r²SCAN predicts that Ge3In6La7Ni5 (P-6) has a cell volume per atom of 23.2 Å3/atom.
As measured, HgC4N2H4Cl2 (Imma) has a volume of 13.50 Å³/atom (293 K, diffraction). r²SCAN+rVV10 predicts that HgC4N2H4Cl2 (Imma) has a cell volume per atom of 12.8 Å3/atom.